Simulation summary

Within DFT-HSE06, Sr4AuZn3 (Pmm2) (-3% biaxial (001) strain at constant perpendicular cell length) is found to have a computed VBM–CBM gap of 0.00 eV.
Within DFT-HSE06, lithium aluminum selenide (LiAlSe2) (I-42d) is found to have an average volume per atom of 23.1 A^3/atom.
Within DFT-r2SCAN, Ir2Pd2CoNi3Si4 (Fmm2) (+0.75% shear deformation between [010] and [100]) is found to have a density of states N(E) averaged over approximately EF ± 0.4 eV of 0.487 states/eV per atom, an elastic strain energy of 0.237 meV atom⁻¹ and a shear stress of 0.817 GPa.
MnFeIr2Co2In2 (P-4m2) (P-4m2 order with 100% unlike pairs) was studied in DFT-PBEsol, where its net spin moment equals 1.16 μB per atom.
Within r2SCAN+D3(BJ), P4SO7 (P-1) is found to have a heat of formation of -1.76 eV per atom.
CaMg2AsSb (P3m1) was studied in DFT-PBEsol, where its average volume per atom equals 25.4 A^3/atom.
L12 VPd3 (biaxial ε∥ = +0.5%, (001) plane) was studied in MACE-MPA-0 (machine-learned potential), where its average volume per atom equals 15.0 A^3/atom. When unstrained VPd3 (I4/mmm) is measured, the volume is 14.34 Å³/atom (diffraction).
Within PET-MAD-S 1.6 (machine-learned potential), ordered Ge1.75Si0.25C (P3m1) (remark: without LO-TO splitting) is found to have a top zone-centre optical mode of 771 cm⁻¹.
cadmium cyanamide (CdCN2) (R-3m) (biaxial ε∥ = -1.6%, (0001) plane) was studied in DFT-PBEsol, where its average volume per atom equals 12.8 A^3/atom. Experimentally, unstrained CdCN2 (R-3m) has a volume of 13.10 Å³/atom (diffraction).
1T-chromium ditelluride (keeping the NbTe2 lattice) was studied in TPSS, where its net spin moment equals 0.82 μB per atom. When unstrained CrTe2 (P-3m1) is measured, the saturation moment per atom is 0.7 μB (magnetisation).
Within DFT-r2SCAN, HfWCSi (R3m) (pressure: 10 GPa) is found to have an average volume per atom of 13.6 A^3/atom.
Within DFT-r2SCAN, Mg2N2S (C2/m) is found to have a mean Mg-site bond distance (CN = 7) of 2.463 Å.
As2TeSeBr2 (Pm) was studied in rVV10 (remark: doubtful), where its effective mass of electrons equals 0.22 mₑ.
ordered NiSi0.5Ge0.5 (Fm-3m) was studied in MACE-MPA-0 (machine-learned potential), where its average volume per atom equals 12.2 A^3/atom.
CaMg3Hf4Co6 (Pm) was studied in DFT-r2SCAN, where its crystallographic density Dx equals 8.544 g/cc, its nearest-neighbor distance averaged over all atoms equals 2.556 Å, its lattice parameter a equals 7.272 Å, its unit-cell edge length b equals 4.374 Å, its length of lattice vector c equals 7.681 Å and its β (conventional cell) equals 110.1 °.
Within SevenNet-l3i5 (machine-learned potential), LiBSe2 (I-42d) (remark: without LO-TO splitting) is found to have a top zone-centre optical mode of 616 cm⁻¹.
P2Te3 (C2/m) was studied in r2SCAN+D3(BJ), where its heat of formation equals 0.20 eV per atom.
Within BLYP+D3(BJ), AgAu3Al4O8 (R-3m) is found to have an average volume per atom of 11.4 A^3/atom.
Within DFT (LDA), CaHgPH (P63mc) is found to have a computed VBM–CBM gap of 0.76 eV.
Within DFT-r2SCAN, Fe7Co2 (P-3m1) (+1% biaxial strain in the (0001) plane) is found to have a computed VBM–CBM gap of 0.00 eV.
Y4Ta3NbO16 (C2) was studied in Hartree-Fock, where its computed lowest direct band-gap energy E_dir equals 13.88 eV.
Within rSCAN, Ge3Si2C (P3m1) is found to have a density of states N(E) averaged over approximately EF ± 0.4 eV of 0.109 states/eV per atom.
Sn2TeO6 (P-31m) was studied in r2SCAN+D3(BJ), where its directionally averaged hole effective mass (harmonic mean) equals 3.114 mₑ, its polycrystalline shear modulus in the Voigt-Reuss-Hill approximation equals 35.71 GPa, its isotropic Young's modulus in the Voigt–Reuss–Hill (VRH) scheme equals 90.40 GPa, its c11 equals 288.9 GPa and its c12 equals 87.35 GPa.
Within PBEsol+DMFT, LaCuNb2O7Cl (P4/mmm) is found to have a maximum PM-phase persistent d-shell moment of 0.860 μB and an instantaneous d-shell moment (maximum over sites) of 0.945 μB.